Within DFT (PBE), a freestanding sheet of Sb2SeTe2 (uniaxial strain of +1% parallel to the shortest primitive vector) (remark: doubtful) is found to have a hole effective mass (harmonic mean over directions) of 0.235 m_0.
In (Im-3m) was studied in DFT (PBE), where its Poisson's ratio (Voigt–Reuss–Hill average) equals 0.455. Experiment gives In (A6 (tetragonal), I4/mmm) a Poisson's ratio of 0.455.
Within PET-OMAD-S (machine-learned potential), SnSi2Ge3 (Cm) (ordered, space group Cm) is found to have an incompressibility of 65 GPa.
Within WC, VNbAs2Cl2 (P2/m) (+3% biaxial strain in the (010) plane) (remark: doubtful: the average over energy may be far from the value at the Fermi level itself, and can even change the other way) is found to have a DOS near EF (about ±0.4 eV) of 0.445 states/eV per atom.
Cs2AgInCl6 double perovskite (Fm-3m) was studied in DFT (PBEsol), where its mean atomic volume equals 28 Å3/atom. When Cs2AgInCl6 (Fm-3m) is measured, the volume is 28.68 Å³/atom (213 K, diffraction).
Within DFT (PBEsol), InCuO (Cmme) is found to have a cell length a of 5.944 Å, a b lattice parameter of 8.503 Å, a cell length c of 4.041 Å, a density ρ of 6.320 g/cc and a mean NN distance of 1.992 Å.
Within DFT (PBEsol), Pt4GeSi (P-6m2) is found to have an E_f of -0.4 eV/atom.
Within BLYP, AlB2-type VB2 (P6/mmm) (-2% biaxial strain in the (0001) plane) is found to have a calculated energy band gap of 0.0 eV. In the lab, unstrained VB2 (P6/mmm) shows a band gap of 0 eV (a metal, no gap).
Fe2CoCu (P2/m) (+1.2% biaxial strain in the (001) plane) was studied in LAK, where its magnetization M equals 1.9 μ_B/atom.
Within DFT (PBE), rock salt LaS (+2% biaxial strain in (001), no Poisson relaxation) is found to have a mean NN distance of 2.939 Å, a d_min(La–first shell) of 2.939 Å and a distance from La to its farthest first-shell neighbor of 2.998 Å.
BaSrNb2O6 (P4/mmm) (-2.25% isotropic strain within the (001) plane) was studied in DFT (PBE), where its density of states at the Fermi energy equals 0.254 states/eV per atom.
Within DFT-LDA, ZnSiN2 (P-6m2) is found to have a DOS near EF (about ±0.2 eV) of 0.272 states/eV per atom and an average vF of 5.168 10⁵ m/s.
HfZrO4 (Pmmn) (+0.75% biaxial strain in the (001) plane) was studied in PET-OMAD-S (machine-learned potential), where its total energy per atom referenced to zero strain equals 2.107 meV per atom and its average of the two in-plane principal stresses (tension taken as positive) equals 4.067 GPa.
Within r2SCAN meta-GGA, beta-tridymite SiO2 (P63/mmc) (uniaxial ε_[11-20] = +2.4%, ε⊥ = 0) is found to have a total energy per atom referenced to zero strain of 6.706 meV per atom and a uniaxial stress σ (positive in tension) of 5.642 GPa.
Within DFT-LDA, VZrC2 (P4/mmm) (lattice parameters set to HfZrC2 values) is found to have a magnetization M of 0.0 μ_B/atom.
brannerite-type ZnV2O6 (ε_[010] = -1.2%, uniaxial) was studied in DFT-LDA, where its mean atomic volume equals 10 Å3/atom. Experimentally, unstrained ZnV2O6 (C2) has a volume of 11.07 Å³/atom (diffraction).
rock-salt HfN (Fm-3m) was studied in DFT (PBE), where its incompressibility equals 273 GPa. When it is measured, the bulk modulus is 306 GPa (rock salt, from single-crystal elastic constants).
Cu2GeSTe2 (P3m1) (on the lattice of Sn2GeSTe2) was studied in DFT (PBEsol), where its DOS near EF (about ±0.2 eV) equals 0.992 states/eV per atom.
K2CuAs (Cmcm) was studied in DFT (PBE) (remark: without LO-TO splitting), where its top zone-centre optical mode equals 264 cm^-1.
TaMo3S8 (Imm2) (uniaxial ε_[001] = +1%, ε⊥ = 0) was studied in PBE+D3(BJ), where its total energy per atom referenced to zero strain equals 1.031 meV per atom and its uniaxial stress σ (positive in tension) equals 2.136 GPa.
Within DFT (PBEsol), Ga3PAs2 (P3m1) is found to have a calculated energy band gap of 0.8 eV.
Within MACE-MPA-0 (machine-learned potential), CoRuGeSi (P4mm) (-3% biaxial strain in (110), no Poisson relaxation) is found to have a total energy per atom referenced to zero strain of 34.27 meV per atom and an average of the two in-plane principal stresses (tension taken as positive) of -15.46 GPa.
Within DFT (PBEsol), MgZnAl4Te8 (F-43m) (remark: without LO-TO splitting) is found to have a top zone-centre optical mode of 324 cm^-1.
GaAlN2 (P3m1) (+2% isotropic strain within the (0001) plane) was studied in HSE06@PBE, where its calculated Eg (direct) equals 3.407 eV.